First-principles data

SSe$_{2}$TeZn$_{4}$ (I$\bar{4}$2m, no. 121); DFT-HSE06; theoretical minimum vertical gap between the valence and conduction bands 2.33 eV; ρ$_{calc}$ 5.09 g/cm3; energy relative to competing phases 22 meV per atom
AgInTe$_{3}$Zn (Cc, no. 9); r2SCAN+rVV10; bulk modulus K 47 GPa
Hg2GeSiSb4 (I-4); r2SCAN+rVV10; V/N 30.5 Å3/atom
Ag$_{8}$Cd (I4/mmm, no. 139), (301) surface plane; DFT-r2SCAN; vacuum work function 4.38 eV
xenotime-type AsGdO$_{4}$, (100) surface plane; DFT-r2SCAN; ionization potential 7.71 eV
Hf$_{2}$InN (P6$_{3}$/mmc, no. 194); Boltzmann equation in r2SCAN; Wigner coherence term as a fraction of the total lattice thermal conductivity at room temperature (r2SCAN, Boltzmann transport) 0.55 %; r2SCAN BTE mode-averaged phonon linewidth normalized by frequency at room temperature 0.74 %
o-HfO$_{2}$ (Pca2$_{1}$, no. 29), gap: G0W0, wavelength: 532, thickness: 500; DFT-r2SCAN; theoretical Kane energy at the minimum direct band gap 0.01 eV
SrZnO2 (Pnma); PBEsol, with the gap widened to HSE06's; ε$_{∞}$ (scissor-corrected to the HSE06 gap) 3.7; static dielectric constant ε$_{0}$ with a scissor correction to the HSE06 gap 14.4
NScZr$_{3}$ (Pm$\bar{3}$m, no. 221); DFT-r2SCAN; ρ$_{calc}$ 5.80 g/cm3; energy relative to competing phases 105 meV per atom; cohesive energy (E$_{coh}$) 5.95 eV/atom; electronic density of states at the Fermi level N(E$_{F}$) 0.89 per eV per atom
MgTi2O2(PO4)2 (P21/c); r2SCAN+U; heat of formation -2.98 eV/atom
InNZr$_{2}$ (P6$_{3}$/mmc, no. 194); DFT-r2SCAN; ρ$_{calc}$ 7.40 g/cm3; energy relative to competing phases -18 meV per atom; electronic density of states at the Fermi level N(E$_{F}$) 0.40 per eV per atom; vs measured: density 7.53 g/cm³ (theoretical density from lattice parameters)
AgF$_{6}$GeK (P312, no. 149); r2SCAN+rVV10; theoretical minimum vertical gap between the valence and conduction bands 3.32 eV
Na3RuH7 (P42/mnm), (001) surface; DFT-r2SCAN; surface energy σ 0.42 J/m2
chalcopyrite CdSiAs2 (I-42d); HSEsol; net magnetization 0.00 μ_B/atom
LaMg$_{6}$Sn$_{2}$ (P4/mmm, no. 123), (102) surface plane; DFT-r2SCAN; surface energy σ 0.70 J/m2
Ba2CuS2Br2 (I4/mmm); DFT-r2SCAN; E(first peak) − E(first inflection) 0.8 eV
wurtzite-derived N$_{2}$TiZn; DFT-r2SCAN; heat of formation -1.06 eV/atom
CuIn$_{2}$Y (I4/mmm, no. 139); DFT-r2SCAN; theoretical VBM–CBM gap 0.00 eV
Ba$_{4}$In$_{2}$Se$_{5}$Te$_{2}$ (Imm2, no. 44), temperature: 600, bands: hse06, carriers: electrons, doping: 19; phonons at Γ and the response to a field (r2SCAN); static permittivity entered in the AMSET transport calculation 9.2; effective polar-optical-phonon (POP) energy 18 meV
Ti3ZnB4 (P-6m2), (0001) surface; DFT-r2SCAN; surface energy σ 1.85 J/m2
As$_{3}$RbSn$_{3}$ (Pnma, no. 62), temperature: 300; DFT-PBEsol; phonon thermal conductivity κ$_{ph}$ in the best heat-conducting direction at room temperature (Boltzmann transport, PBEsol functional) 2.34 W/m-K; directionally averaged isotopically pure lattice thermal conductivity κ$_{lat}$ at room temperature from the Boltzmann transport equation with the PBEsol functional 1.12 W/m-K; 4ph share of the total scattering rate of heat-carrying phonons in a PBEsol phonon BTE calculation at room temperature 14.4 %; MFP above which phonons contribute half of κ$_{L}$ at room temperature from the Boltzmann transport equation with PBEsol 11.5 nm; κ$_{lat}$ (a axis, 300 K, PBEsol BTE) 0.65 W/m-K; PBEsol phonon thermal conductivity in the b direction at room temperature from Boltzmann transport theory 2.34 W/m-K
AgAlSSe (Cc, no. 9); HSE06+D3; theoretical VBM–CBM gap 2.81 eV
Sr9Pb3N2 (P-3m1), (0001) surface; DFT-r2SCAN; surface energy σ 0.50 J/m2
Cu$_{8}$Rh (I4/mmm, no. 139), (411) surface plane; DFT-r2SCAN; surface energy σ 1.80 J/m2
Al$_{2}$MgO$_{4}$ spinel (Fd$\bar{3}$m, no. 227), temperature: 300, mass of: Mg, mass: 40.1; Boltzmann equation in the hybrid HSE06, with Mg's mass set to 40.1; relative coherence contribution to the lattice thermal conductivity at room temperature (BTE, HSE06, mass of one element modified) 3.46 %; Γ$_{4ph}$/Γ$_{total}$ of heat-carrying modes (300 K, BTE, HSE06, modified mass for one element) 2.1 %; phonon mean free path at 50% cumulative lattice thermal conductivity at room temperature (BTE, HSE06, one element's mass changed) 97.6 nm; κ$_{lat}$(300 K) along the a axis from the BTE with HSE06 force constants and mass substitution on one element 33.33 W/m-K; lattice thermal conductivity along the b axis at room temperature from the Boltzmann transport equation in HSE06 with the atomic mass of one element changed 33.33 W/m-K; c-axis κ$_{L}$ at room temperature (HSE06, phonon BTE, one element's mass modified) 33.33 W/m-K
Rb(O2)3 (C2/c); DFT-r2SCAN; shear modulus of elasticity 8 GPa; modulus of elasticity 20 GPa
orthorhombic Se$_{2}$Si (Ibam, no. 72); r2SCAN+rVV10; bulk modulus K 15 GPa
Sr2GeSe4 (Ama2); DD-RSH-CAM with spin-orbit coupling; theoretical VBM–CBM gap 3.17 eV; vs measured: band gap 2.0 eV (optical)
S$_{3}$Sc$_{2}$ (Fddd, no. 70), gap: G0W0, wavelength: 589, thickness: 500; an independent-particle absorption spectrum (r2SCAN, shifted to G0W0's gap); theoretical absorption onset relative to the band gap 0.75 eV; RI at 589 nm 2.69; refractive-index anisotropy at 589 nm 0.010
Sr3AgZn (P21/m), (001) surface; DFT-r2SCAN; vacuum work function 2.59 eV
MnPt (P4/mmm, no. 123); r2SCAN, for the best-conducting or the mean polarisation (remark: above a zero of ε1 at 0.41 eV that is too damped to count); ħω_p of the lowest plasmon (most conductive polarisation or polarisation average) 21.71 eV
LiORb (Pnma, no. 62); DFT-r2SCAN; clamped-ion permittivity ε$_{∞}$ computed with the r2SCAN functional 2.94